Computed values

## Ac$_2$O$_7$Ti$_2$ [Imma]
r2SCAN meta-GGA results
shear modulus: 87 GPa
Young's modulus: 224 GPa

## NOsW$_2$ [P6$_3$/mmc]
r2SCAN meta-GGA results
shear modulus: 224 GPa
Young's modulus: 564 GPa

## Ta9Fe11Sb10 [P-4m2]
r2SCAN meta-GGA results
shear modulus: 92 GPa
Young's modulus: 235 GPa

## CuAu-type In$_{0.5}$Ga$_{0.5}$As
r²SCAN+rVV10 results
shear modulus: 36 GPa
Young's modulus: 91 GPa

## CMoTc$_6$ [R-3]
r2SCAN meta-GGA results
shear modulus: 124 GPa
Young's modulus: 328 GPa

## CoOsRe$_3$ [Pmma]
r2SCAN meta-GGA results
shear modulus: 184 GPa
Young's modulus: 469 GPa

## Ge$_6$Ir$_7$Sc$_4$ [Im-3m]
r2SCAN meta-GGA results
shear modulus: 112 GPa
Young's modulus: 282 GPa

## K2CdSn [Cmcm]
r2SCAN meta-GGA results
shear modulus: 9 GPa
Young's modulus: 23 GPa

## BaH$_6$RuSr [F-43m]
r2SCAN meta-GGA results
shear modulus: 27 GPa
Young's modulus: 67 GPa

## α2-GaTi$_3$
r2SCAN meta-GGA results
shear modulus: 59 GPa
Young's modulus: 154 GPa

## BBe$_{12}$C$_5$ [P-3m1]
r2SCAN meta-GGA results
shear modulus: 215 GPa
Young's modulus: 472 GPa

## GaN$_3$Ra$_3$ [Pnma]
r2SCAN meta-GGA results
shear modulus: 14 GPa
Young's modulus: 36 GPa

## Al$_3$CaCuZn [P-6m2]
r2SCAN meta-GGA results
shear modulus: 52 GPa
Young's modulus: 127 GPa

## P$_4$Si$_3$ [C2/m]
r2SCAN meta-GGA results
shear modulus: 19 GPa
Young's modulus: 41 GPa

## AlCaO$_6$SrV [F-43m]
r2SCAN meta-GGA results
shear modulus: 123 GPa
Young's modulus: 304 GPa

## AuO$_2$Sc [R-3m]
r²SCAN+rVV10 results
shear modulus: 43 GPa
Young's modulus: 118 GPa

## GaO$_3$V [P-1]
r²SCAN+U results
shear modulus: 70 GPa
Young's modulus: 185 GPa

## rhombohedral Sb$_2$Se$_3$
r²SCAN+rVV10 results
shear modulus: 22 GPa
Young's modulus: 55 GPa

## Au [I-43d]
r2SCAN meta-GGA results
shear modulus: 20 GPa
Young's modulus: 57 GPa
lab value: Au (Fm-3m): shear modulus 27 GPa, Young's modulus 79 GPa

## ordered Ga$_{1.5}$Al$_{0.5}$O$_3$ [Cm]
r2SCAN meta-GGA results
shear modulus: 87 GPa
Young's modulus: 226 GPa

## AlRu$_4$Si$_3$ [P4/mmm]
r2SCAN meta-GGA results
shear modulus: 123 GPa
Young's modulus: 321 GPa

## Au$_2$Ta [P6/mmm]
r²SCAN+rVV10 results
shear modulus: 70 GPa
Young's modulus: 189 GPa

## Cs$_6$Ni$_5$O$_{11}$ [P-1]
r²SCAN+U results
shear modulus: 6 GPa
Young's modulus: 16 GPa

## Ga$_2$HgSe$_2$Si$_6$ [R-3m]
r²SCAN+rVV10 results
shear modulus: 25 GPa
Young's modulus: 63 GPa